First-principles data

We ran r2SCAN+rVV10 on neutral v_N (site 1 of 4) in TiHfN₂ (P2/m, no. 10) (supercell size: 24 atoms, reference: pure elements) (remark: doubtful: it includes the strain energy of another functional's geometry) and found that its energy of formation is 3.81 eV.
When rutile-type SiO₂(100) (t_film = 10.5 Å) is calculated with HSE06@PBE, the theoretical band gap is 6.68 eV. When bulk SiO2 (P42/mnm) is measured, the optical gap is 8.75 eV (single crystal, 290 K, optical absorption threshold).
We ran DFT-PBEsol on an isolated sheet of Sb₄Se₃Te₃ and found that its electron affinity (EA) is 4.79 eV.
We ran DFT-PBEsol on rutile HfO₂(001) (t_film = 6.4 Å) and found that its electron affinity (EA) is 2.32 eV. In the lab, HfO2 (phase not stated) shows an electron affinity of 2.5 eV.